Ga$_{2}$NiRu in P4/mmm, [100]–[001] shear strain: +4.5% by DFT-r2SCAN → DOS(E$_{F}$) 0.303 states/eV per atom, average Fermi velocity 5.976 10⁵ m/s
TiSiO4 in P21 by DFT-PBE (remark: doubtful) → electron effective mass 2.84 m_0
InLiPCl in P2/m, 3 GPa by r2SCAN+D3(BJ) (remark: doubtful) → N(E) within ~0.4 eV of E$_{F}$ 0.156 states/eV per atom
scheelite-type ThGeO$_{4}$, under biaxial strain of -1.5% in the (001) plane by DFT-r2SCAN (remark: without LO-TO splitting) → highest Γ-point phonon frequency 789 cm-1
ordered BeZn$_{0.5}$Cd$_{1.5}$O$_{3}$ in P1 by DFT-PBEsol → mean atomic volume 11.6 Å³ per atom
WSSe, sheet, +1.5% uniaxial strain along a shortest lattice vector by DFT-HSE06 (remark: doubtful) → EA 3.21 eV
ordered TiS$_{0.5}$SeTe$_{0.5}$ in P3m1, under biaxial strain of -1.5% in the (0001) plane by optB88-vdW → calculated energy gap 0.00 eV
AlBN$_{2}$ in Cm by DFT-PBE → calculated energy gap 2.19 eV
orthorhombic MgGeN$_{2}$ in Pna2$_{1}$, under biaxial strain of -3% in the (001) plane by PBE+D3(BJ) → mean atomic volume 11.5 Å³ per atom
YLuO3 in P3m1 by DFT-HSE06 → calculated energy gap 5.96 eV
B2 AuZn in Pm-3m by DFT-PBE → c$_{44}$ 45.87 GPa, VRH Poisson's ratio 0.426; vs observed: C44 66.6 GPa (single crystal, 0 K, resonant ultrasound spectroscopy)
Co$_{2}$RuV$_{3}$Si$_{3}$ in Imm2, under biaxial strain of -1.2% in the (001) plane by CHGNet 0.3.0 (machine-learned potential) → strain energy per atom 2.855 meV/atom, ⟨σ$_{∥}$⟩ (tension positive) -2.476 GPa
ordered GaP$_{0.8}$Sb$_{0.2}$ in I-4, lattice fixed to that of In$_{5}$P$_{4}$Sb by mBJ → calculated direct gap E$_{g}$,dir 0.707 eV
Al$_{2}$ScYN$_{4}$ in Pmm2, under biaxial strain of -1% in the (001) plane by DFT-PBE → electron effective mass 0.36 m_0
ReScC$_{2}$ in P6$_{3}$/mmc by MS2 → N(E) within ~0.2 eV of E$_{F}$ 0.053 states/eV per atom
Pr2CdTiO6 in Fm-3m by PET-OMat-S (machine-learned potential) (remark: without LO-TO splitting) → highest Γ-point phonon frequency 814 cm-1
CrVBr$_{6}$, 2D form, lattice fixed to that of VCrCl$_{6}$ by DFT-PBEsol → N(E) within ~0.2 eV of E$_{F}$ 0.841 states/eV per atom, spin polarization P close to the Fermi level 100 %, maximum spin magnetic moment on a single atom 2.866 μB
ZrS$_{2}$, 2D form, biaxial in-plane strain ε = -1.5% by PET-OMat-S+D3(BJ) (machine-learned potential) → strain energy per atom 6.074 meV/atom, mean in-plane 2D stress (positive = tensile) -1.794 N/m
marcasite-type FeP$_{2}$ in Pnnm, under biaxial strain of +3% in the (001) plane by DFT-HSE06 → calculated direct gap E$_{g}$,dir 1.852 eV
orthorhombic TiBaO$_{3}$ by GW (G0W0@PBE) → calculated energy gap 4.01 eV; vs observed: TiBaO3 (tetragonal, P4mm): band gap 3.2 eV
PbSiGe$_{2}$ in R3m by PET-OMAD-S (machine-learned potential) → heat of formation 0.23 eV/atom
PTeBiSe$_{2}$, 2D form by DFT-PBE (remark: doubtful) → EA 4.58 eV
Hg4SSe3 in P3m1 by AM05 → VRH shear modulus G 12.61 GPa, E$_{Hill}$ 35.07 GPa, c$_{11}$ 71.85 GPa, c$_{12}$ 48.67 GPa, c$_{13}$ 39.89 GPa, c$_{33}$ 79.26 GPa
GaLi$_{3}$K$_{2}$O$_{4}$ in P2$_{1}$/c, under biaxial strain of -0.8% in the (001) plane by DFT-PBE → lattice parameter along the a axis 5.548 Å, unit-cell edge length b 8.837 Å, unit-cell parameter c 11.08 Å, mass density 3.049 g cm⁻³, mean nearest-neighbor separation 2.075 Å, minimum distance from K to its nearest neighbors 2.733 Å